Within r²SCAN, Fe2Co13 in I4/mmm is found to have an atomic volume of 11.1 Å^3/atom.

Within r2SCAN+rVV10, RbAuTe in Pmma is found to have a shear modulus μ of 9 GPa and an elastic modulus of 24 GPa.

C4H4N8 in P21/c was studied in r²SCAN, where its atomic volume equals 10.5 Å^3/atom. In the lab, it shows a volume of 10.39 Å³/atom (93 K, diffraction).

inverse perovskite Sr3GeO in Pnma was studied in HSE06, where its theoretical band-gap energy equals 0.73 eV.

Within r²SCAN, the (001) surface of Ca3Al2Ge2 in Immm is found to have a work function φ of 2.12 eV.

ordered Mg0.5Cd0.5Te0.75Se0.25 in Cm (light: lamp, lifetime: 1, gap: HSE06, bands: semilocal) was studied in AMSET (on r2SCAN's bands), where its electron mobility μn in the solar cell equals 288.3 cm2/V·s and its hole mobility in the cell equals 64.4 cm2/V·s.

Within r²SCAN, LiAlGeS4 in I-4 is found to have a net magnetic moment μ of 0.00 μ_B/atom.

Within the RPA on the volume (on r2SCAN's orbitals), cesium dihydrogen arsenate in Fdd2 is found to have a volume in the random-phase approximation of 16.18 Å^3/atom. In experiments on it, the volume is 15.72 Å³/atom (diffraction).

Within HSE06, 1T-zirconium diselenide is found to have a theoretical band-gap energy of 1.11 eV. In the lab, it shows a band gap of 1.1 eV (1T).

the Ni4GeB(101) surface in P21/m (without spin polarization) was studied in r²SCAN, where its surface formation energy equals 1.80 J m⁻².

Within r²SCAN, the (10-15) surface of hexagonal Mg2Ni in P6222 (no spin) is found to have a surface formation energy of 1.22 J m⁻².

Pt4Si in P4/nmm was studied in r2SCAN+DMFT at 600 K with a fixed double counting, paramagnetic, where its paramagnetic DMFT band gap equals 0.0 eV, its m*/m_band (DMFT) equals 1.09, its DMFT instantaneous local magnetic moment equals 0.913 μ_B and its long-time local moment from DMFT equals 0.06 μ_B.

Within r²SCAN, LaCo9Si4 in I4/mcm is found to have an atomic volume of 12.4 Å^3/atom.

Within r²SCAN, OsAsP in P2/m is found to have a bulk elastic modulus of 199 GPa.

Bi2Sn2Te5 in P-3m1 was studied in r2SCAN+rVV10, where its shear modulus μ equals 22 GPa and its elastic modulus equals 55 GPa.

Within r2SCAN+rVV10, Cu2GaBS4 in I-42m is found to have an atomic volume of 16.1 Å^3/atom.